[rev-vdW-DF2] dichlorodifluoromethane (CCl2F2) (Fdd2): ΔH_f = -1.07 eV atom⁻¹
[r2SCAN] M-yttrium tantalate (C2/c): ΔH_f = -3.56 eV atom⁻¹ [measured: formation enthalpy -3.571 eV/atom (powder, 298 K, oxide melt solution calorimetry)]
[r2SCAN] UHfNb2C4 (R3m): ΔH_f = -0.67 eV atom⁻¹
[r2SCAN] thorium nitride chloride (ThNCl) (P4/nmm): ΔH_f = -2.44 eV atom⁻¹
[r2SCAN] ordered Ti2Ga2.5Al0.5 (P4/m): ΔH_f = -0.50 eV atom⁻¹
[r2SCAN+rVV10] Sb4As2Se3 (P-3m1): ΔH_f = -0.14 eV atom⁻¹
[PBEsol] Sc5Al4 (P63/mcm): ΔH_f = -0.38 eV atom⁻¹
[HSE06+D3] Al2SbSe4 (P4/nnc): ΔH_f = -0.76 eV atom⁻¹
[r2SCANh] LiNi2O4 (Imma): ΔH_f = -1.38 eV atom⁻¹
[r2SCAN+rVV10] Sc3NCl3 (R-3): ΔH_f = -2.14 eV atom⁻¹
[r2SCAN+rVV10] BaCuScS3 (Cmcm): ΔH_f = -1.92 eV atom⁻¹
[r2SCAN] chalcopyrite silver indium sulfide: ΔH_f = -0.58 eV atom⁻¹
[r2SCAN+D4] BiS2 (C2/m): ΔH_f = -0.36 eV atom⁻¹
[r2SCAN+rVV10] ordered HgSe0.5S0.5 (I-42d): ΔH_f = -0.21 eV atom⁻¹
[r2SCAN+rVV10] ordered CuTe0.5S0.5 (P-4m2): ΔH_f = -0.18 eV atom⁻¹
[rev-vdW-DF2] SnSb2Te4 (R-3m): ΔH_f = -0.17 eV atom⁻¹ [measured: formation enthalpy -143.6 kJ/mol (powder, 298 K, EMF of concentration cells)]
[HSE06] CaZrV2O8 (I-4m2): ΔH_f = -2.92 eV atom⁻¹
[r2SCAN] Zr4ON (P-3m1): ΔH_f = -1.63 eV atom⁻¹
[r2SCAN] GdGa (Cmcm): ΔH_f = -0.70 eV atom⁻¹
[r2SCAN+rVV10] Cs3ErF6 (C2/m): ΔH_f = -3.63 eV atom⁻¹
[r2SCAN+rVV10] Sc2GeSe (P4/mmm): ΔH_f = -1.43 eV atom⁻¹
[r2SCAN+rVV10] ordered MgTe0.75Se0.25 (Pmm2): ΔH_f = -1.12 eV atom⁻¹
[r2SCAN] RbYTe2 (P63/mmc): ΔH_f = -1.66 eV atom⁻¹
[r2SCAN] GdIr2Ga2 (P4/nmm): ΔH_f = -0.79 eV atom⁻¹